Computed values

1. HfSnC₂ (P-4m2): PET-OMat-S (machine-learned potential) average volume per atom 16 Å³ per atom
2. CdPbSSe (R3m), (11-20) surface, 8.1 Å film: revPBE computed energy band gap 1.3 eV
3. Sn₂S₃Te (Ima2): HSE computed gap between the highest occupied and lowest unoccupied levels 0.052 eV
4. Ga2AlAs3 (P1), Ge substituting for Al (site 1 of 2), 1 in 4: optB88-vdW (remark: doubtful: it includes the strain energy of another functional's geometry) ΔE_sub 1.7 eV
5. NbW₂Mo₃S₆Se₆ (P-62m): rev-vdW-DF2 formation energy -0.9 eV per atom
6. zinc-blende ZnS (F-43m), (110) surface, thickness t = 15.4 Å: HSE06@PBE CBM depth below vacuum 3.4 eV; vs measured: electron affinity 3.8 eV ((110) face, photoemission ionisation energy minus band gap)
7. 2H-tungsten disulfide (P6₃/mmc), 2D slab, 2-layer: PW91 CBM depth below vacuum 4.0 eV; vs measured: WS2 (R3m): electron affinity 3.62 eV (film, 1 layer, inverse photoemission with UPS)
8. In4GaP3As2 (R3m): GGA-PBEsol cell length a 4.155 Å, unit cell dimension c 51.06 Å, density ρ 5.037 g/cm3, average nearest-neighbor distance ⟨dNN⟩ 2.527 Å, smallest interatomic separation 2.449 Å
9. BaHgO2 (R-3m), neutral Hg vacancy, 28-atom cell: GGA-PBEsol mean outward displacement of first-shell atoms from the defect site 0.182 Å, maximum host-atom displacement 0.182 Å
10. ZrTi₃O₈ (Pm): GGA-PBE computed maximum gap around the Fermi energy 2.879 eV, computed gap between the highest occupied and lowest unoccupied levels 2.879 eV
11. B1 sodium bromide, (001) surface, thickness t = 15.1 Å: GGA-PBEsol (remark: doubtful: it includes the strain energy of another functional's geometry) surface energy 0.2 J m-2; vs measured: surface energy 0.178 J/m² ((001) face, extrapolated to 0 K, cleavage or contact angle)
12. BaPtSi₃ (I4mm), Fe_Pt, 1 out of 5: SevenNet-0 (machine-learned potential) ΔE_sub 1.5 eV
13. antifluorite diberyllium boride (Fm-3m), (111) surface, thickness t = 15.8 Å: GGA-PBEsol surface energy 2.1 J m-2
14. RbAlHf2S6 (P4/mmm): HSE06@PBE computed energy band gap 1.3 eV
15. In₂GaAlAs₄ (Pm): MACE-MPA-0 (machine-learned potential) formation energy -0.3 eV per atom
16. InAl₂BP₄ (P3m1), V_Al⁰ (site 1 of 2), periodic cell with 32 atoms: revPBE (remark: doubtful: the moment doesn't fit the electron count, so bands are partly filled on this k-mesh) total spin magnetic moment of the cell 0.778 Bohr magnetons, maximum spin magnetic moment on a single atom 0.069 Bohr magnetons